In experiments on Ga0.5In0.5As (alloy, F-43m), the band gap is 0.72 eV (polycrystal, 300 K, direct, n = 5e16 to 2.5e18 cm-3, photoconductivity). InGaAs2 in P3m1 was studied in PBEsol0, where its theoretical Eg^dir equals 1.073 eV. Within HISS+SOC, LaSnN in P4/nmm is found to have a DOS within ~0.2 eV of EF of 0.635 states/eV per atom. Within HSE06, Mg4LaAg in P4/mmm is found to have a volume per atom of 24 Å³/atom. Cs3KAu2AsP in Pm (biaxially strained by -1% in the (001) plane) was studied in r2SCAN (remark: doubtful), where its static k value equals 13. Nb3Ru2Mo4 in P-3m1 was studied in r2SCAN, where its theoretical E_gap equals 0.0 eV. Within LDA, WNi2 in Cmcm is found to have a DOS within ~0.2 eV of EF of 0.450 states/eV per atom. Within PBEsol, SrHfCuAs2 in I-4m2 is found to have a DOS within ~0.2 eV of EF of 0.731 states/eV per atom, an arithmetic mean of the Voigt and Reuss shear moduli of 26.61 GPa, a VRH Young's modulus of 70.24 GPa, a C11 of 121.4 GPa, a C12 of 54.98 GPa and a C13 of 39.03 GPa. Within HSE06, TaSi3CGe3 in Pmm2 (remark: without LO-TO splitting) is found to have a highest optical phonon frequency at Γ of 626 1/cm. TaWSi2 in Amm2 was studied in PBEsol, where its intrinsic resistivity at 300 K equals 46 micro-ohm cm. Within PBEsol, TiNbCoAl5 in P4/mmm is found to have a B0 of 134 GPa. BaZnGaSi2 in I-4m2 was studied in r2SCAN, where its (ρλ)_c equals 68.46 10⁻¹⁶ Ω m². Nb3Au in Pm-3n (biaxially strained by +1.5% in the (111) plane) was studied in OFR2, where its DOS within ~0.2 eV of EF equals 1.416 states/eV per atom, its E(ε) − E(0) equals 4.454 meV/atom and its mean in-plane stress σ∥ (positive = tensile) equals 2.994 GPa. When unstrained Mg2GeO4 (Fd-3m) is measured, the volume is 10.01 Å³/atom (diffraction). Mg2GeO4 in Fd-3m (+1.5% uniaxial strain along [001]) was studied in vdW-DF2, where its volume per atom equals 11 Å³/atom. Experimentally, unstrained KBe2BO3F2 (R32) has a volume of 11.78 Å³/atom (diffraction). Within PET-MAD-S 1.6 (machine-learned potential), KBe2BO3F2 in R32 (biaxially strained by -0.75% in the (10-10) plane) is found to have a volume per atom of 12 Å³/atom. AcZn2PN4 in I-42m was studied in PBEsol, where its static k value equals 17. HgF in I4/mmm (at 4 GPa) was studied in revM06, where its theoretical E_gap equals 3.1 eV. Within PBEsol, BaLiCuSi in R3m is found to have a frequency of the lowest Γ-point optical mode (negative values denote imaginary frequencies) of 75.47 1/cm, a ρph(300 K) in the ab plane of 29.49 micro-ohm cm, a phonon-limited electrical resistivity ρc at room temperature of 92.86 micro-ohm cm, a λep of 0.403 and an electronic mean free path at room temperature of 6.635 nm. RbNaPtC2 in P3m1 was studied in PET-MAD-S 1.6 (machine-learned potential), where its formation enthalpy equals -0.1 eV/atom. RhAl3 in P63/mmc was studied in HSE06, where its B0 equals 150 GPa. WFeCoSi in F-43m was studied in LDA, where its theoretical E_gap equals 0.0 eV. Sr2MgLi in P4mm was studied in PBEsol (remark: without LO-TO splitting), where its highest optical phonon frequency at Γ equals 259 1/cm. Within PET-OMat-S (machine-learned potential), Ca2TiGeO6 in Fm-3m is found to have an arithmetic mean of the Voigt and Reuss shear moduli of 104.2 GPa, a VRH Young's modulus of 261.0 GPa, a C11 of 310.9 GPa, a C12 of 108.6 GPa, a C44 of 106.2 GPa and a Poisson's ratio (Voigt–Reuss–Hill average) of 0.253. Hf2AlSi2 in Immm (+1.6% (010) biaxial strain, out-of-plane dimension fixed) was studied in HSE03, where its DOS within ~0.2 eV of EF equals 0.368 states/eV per atom, its E(ε) − E(0) equals 9.449 meV/atom and its mean in-plane stress σ∥ (positive = tensile) equals 5.429 GPa. Within SevenNet-0+D3(BJ) (machine-learned potential), LaYNb2O8 in I-4 is found to have a frequency of the lowest Γ-point optical mode (negative values denote imaginary frequencies) of 89.31 1/cm.